Calculated properties

Compound, Symmetry, System, Functional, Remark, Result, experiment
rock-salt lanthanum monosulfide, -, -, DFT-PBE, -, volume 25.4 Å³/atom, volume = 24.24 Å³/atom (diffraction)
Hf2VTaSi4, #47, -, DFT-PBE, -, volume 16.0 Å³/atom, -
Ba2SnTiO6, #225, (001) in-plane biaxial strain of +1%, DFT-PBE, -, volume 14.0 Å³/atom, -
TiPtSi, Pnma, -0.8% biaxial strain in the (001) plane, DFT-PBE, without LO-TO splitting, highest zone-center phonon 437 cm-1, -